GFN1-xTB (tight binding) predicts that In5P2As3 [Imm2] (+1% biaxial strain in the (010) plane) (remark: without LO-TO splitting) has a highest zone-center phonon of 336 cm⁻¹.
Experiment gives unstrained TaNO (P21/c) a highest zone-centre phonon of 835 cm⁻¹ (powder, Raman at ambient conditions). PBE gives beta-TaNO (-3.6% axial strain in the [001] direction) (remark: without LO-TO splitting) a highest zone-center phonon of 832 cm⁻¹.
PET-OMat-S (machine-learned potential) gives Tl2LiBiCl6 [P4/mmm, No. 123] (remark: without LO-TO splitting) a highest zone-center phonon of 242 cm⁻¹.
BLYP gives rock-salt ScS [Fm-3m] (+1.5% biaxial strain in the (110) plane) (remark: without LO-TO splitting) a highest zone-center phonon of 267 cm⁻¹.
Measurements on In2S3 (beta, I41/amd) find a highest zone-centre phonon of 368 cm⁻¹ (300 K, Raman). PBE+D3(BJ) gives In2S3 [R-3m] (remark: without LO-TO splitting) a highest zone-center phonon of 288 cm⁻¹.
PBEsol predicts that Al3AsSb2 [P3m1, No. 156] (remark: without LO-TO splitting) has a highest zone-center phonon of 354 cm⁻¹.
PBE+D4 gives Hg2PCl [P3m1] (remark: without LO-TO splitting) a highest zone-center phonon of 285 cm⁻¹.
Experiment gives unstrained BaTiO3 (tetragonal perovskite, P4mm) a highest zone-centre phonon of 520 cm⁻¹ (powder, 300 K, Raman spectroscopy). PBEsol predicts that tetragonal barium titanate ((001) in-plane biaxial strain of -1.5%) (remark: without LO-TO splitting) has a highest zone-center phonon of 543 cm⁻¹.
When SiSe2 (bulk chain structure of edge-sharing tetrahedra, Ibam) is measured, the highest zone-centre phonon is 515 cm⁻¹ (Raman). PBEsol gives SiSe2 [P3121] (remark: without LO-TO splitting) a highest zone-center phonon of 430 cm⁻¹.
GFN1-xTB (tight binding) gives TiGeSi4N8 [F-43m, No. 216] (remark: without LO-TO splitting) a highest zone-center phonon of 746 cm⁻¹.
PBE predicts that ordered CdS0.5Se0.5 [P-4m2, No. 115] (+1% axial strain in the [100] direction) (remark: without LO-TO splitting) has a highest zone-center phonon of 233 cm⁻¹.
Experimentally, WSi2 (I4/mmm) has a highest zone-centre phonon of 450 cm⁻¹ (film, Raman scattering). PBEsol gives tetragonal WSi2 [I4/mmm] (-2.4% uniaxial strain along [110]) (remark: without LO-TO splitting) a highest zone-center phonon of 447 cm⁻¹.